DFT results

[r2SCANh] trigonal MoSeTe (space group P3m1, No. 156), neutral Te vacancy (VTe) (site 1 of 4), calculated in a cell of 36 atoms: calculated maximum gap around the Fermi energy = 0.452 eV, calculated ε(lowest unoccupied) − ε(highest occupied) = 0.452 eV
[DFT (PBE)] rhombohedral ZnS (zinc sulphide) (space group R3m, No. 160): cell parameter a = 3.852 Å, cell parameter along the c axis = 37.83 Å, mass density = 3.994 g cm⁻³, nearest-neighbor distance averaged over all atoms = 2.360 Å, min. internuclear distance = 2.359 Å [experimental value: a = 3.82, c = 37.44 Å (12R, hexagonal axes); ZnS (wurtzite, P63mc): density = 4.075 g/cm³]
[DFT (PBE)] rhombohedral ScGa₃O₆ (space group R3, No. 146) (remark: doubtful: it includes the strain energy of another functional's geometry): formation enthalpy = -2.2 eV atom⁻¹
[DFT (PBE)] Ga3AsSb2 (space group Imm2), (100) surface, 6.4 Å film: nearest-neighbor distance averaged over all atoms = 2.560 Å, separation of the film's two opposite outermost atomic planes = 4.873 Å, min. internuclear distance = 2.471 Å
[DFT (PBE)] orthorhombic LaCrSb₃ (lanthanum chromium triantimonide) (space group Pbcm, No. 57): mean density of states in a window of roughly ±0.4 eV centred on E_F = 0.550 states/eV per atom, electron spin polarization in an energy window around E_F = 17.70 %, max. atomic spin moment m_s = 2.531 μB [experimental value: ordered moment = 1.61 μB (single crystal, for Cr, 2 K, SQUID magnetometry)]
[PW91] trigonal GaY₂N₃ (space group P3m1, No. 156), neutral Y vacancy (VY) (site 1 of 4), calculated in a cell of 36 atoms: calculated maximum gap around the Fermi energy = 0.510 eV, calculated ε(lowest unoccupied) − ε(highest occupied) = 0.000 eV
[DFT (PBE)] ordered Mg₀.₅Zn₀.₅O, (001)-cut slab, parent-cubic {100} orientation, with a thickness of about 9 Å: calculated band gap = 1.3 eV
[rev-vdW-DF2] 1T-TaS2 (space group P-3m1), sheet, 4 layers: work function Φ = 5.3 eV [experimental value: TaS2 (P-3m1): work function = 5.2 eV]
[MACE-MPA-0 (machine-learned potential)] TaW2Ge2Si4 (space group Cm): formation enthalpy = -0.2 eV atom⁻¹
[HSE03] monoclinic Ga₅AlP₂NAs₃ (space group Pm, No. 6) (remark: doubtful: it includes the strain energy of another functional's geometry): ΔH_mix relative to Ga₅AlP₃As₃ (Pm) and Ga₅AlN₃As₃ (Pm) = 47.00 meV/atom
[optB86b-vdW] Na3PN2O6 (space group Imm2), (010) surface, 15.7 Å film: E_vac − E_CBM = 3.1 eV
[PBEsol+D3(BJ)] CaAl2Ge2 (space group P-3m1), (11-20) surface, 6.3 Å film (remark: doubtful: it includes the strain energy of another functional's geometry): surface formation energy = 1.3 J/m²
[PBE+D3(BJ)] 2H-SnS2 (space group P-3m1), sheet, 1 layer: cleaving energy = 0.3 J/m²
[HSE06 hybrid DFT] RbBr (rubidium bromide), (001)-cut slab, film thickness ~10 Å: IP = 6.7 eV
[r2SCAN meta-GGA] orthorhombic GaNbO₄ (gallium niobate) (space group Cmmm, No. 65), (010) surface plane, 10.0-Å-thick slab: E_vac − E_CBM = 5.4 eV
[PET-OMat-S+D3(BJ) (machine-learned potential)] trigonal In₆Ga₆S₆Te₅Se (space group P31m, No. 157): incompressibility = 26 GPa